With r2SCAN+D3(BJ), we obtain for BaIn2O4 [Fd-3m] (P = 6 GPa) a total (electronic + ionic) dielectric constant of 10.
With r2SCAN meta-GGA, we obtain for CdPb2SnTe4 [P2/m] a formation energy of -0.4 eV per atom.
With r2SCAN meta-GGA, we obtain for Y2O2Se [P-3m1] (+3.6% biaxial strain in the (0001) plane) a mean atomic volume of 18 Å³ per atom.
Calculations on Sc6CoNi3Zn2 [I4mm] (biaxial ε∥ = -0.8%, (001) plane) with r2SCAN meta-GGA yield a D(E) averaged from about 0.4 eV below to about 0.4 eV above EF of 0.636 states/eV per atom, an E(ε) − E(0) of 1.382 meV atom⁻¹ and an average in-plane stress (tensile positive) of -1.538 GPa.
With SevenNet-l3i5 (machine-learned potential), we obtain for Al2Ge2O7 [C2/m] a compression modulus of 160 GPa.
With HSE06 hybrid DFT, we obtain for ZnCd2C3N6 [C2/m] a theoretical band gap of 3.5 eV.
With r2SCAN+rVV10, we obtain for Cu2CdPbSTe3 [Cm] a mean atomic volume of 28 Å³ per atom.
Calculations on Mg2BiAsP2 [P1] with r2SCAN meta-GGA (remark: doubtful: the cell and its end members may not have kept one structure) yield an energy of mixing ΔE_mix (reference states: Mg2AsP3 and Mg2Bi3As, both in space group C2) of 26.24 meV atom⁻¹.
With GAM, we obtain for Al4PAs2Sb [P-42m] a min. optical phonon freq. at Γ (imag. as negative) of 97.28 cm^-1.
With r2SCAN+D3(BJ), we obtain for zinc-blende InBi a mean atomic volume of 38 Å³ per atom. Measurements on InBi (P4/nmm) find a volume of 29.88 Å³/atom (diffraction).
With r2SCAN meta-GGA, we obtain for stannite-type Cu2ZnGeTe4 (remark: without LO-TO splitting) a highest phonon wavenumber at q = 0 (without LO–TO splitting) of 223 cm^-1.
With PBE0, we obtain for BiInS3 [P2_1/m] a theoretical band gap of 2.6 eV. Experimentally, BiInS3 (Pnma) has a band gap of 1.3 eV (film, 500 nm, optical absorption).
Calculations on CdZnAl3InO8 [Cm] with DFT (PBEsol) yield a formation energy of -2.2 eV per atom.
Calculations on Ti6PtAg [Pm-3] with r2SCAN meta-GGA (remark: doubtful: the average over energy may be far from the value at the Fermi level itself, and can even change the other way) yield a D(E) averaged from about 0.2 eV below to about 0.2 eV above EF of 1.068 states/eV per atom.
Calculations on CaZnRuSi2 [I-4m2] with DFT (PBEsol) yield a min. optical phonon freq. at Γ (imag. as negative) of 147.5 cm^-1.
Calculations on RbAgCdTe2 [I-4m2] (lattice parameters set to RbNaCdTe2 values) with DFT-LDA yield a theoretical band gap of 0.5 eV.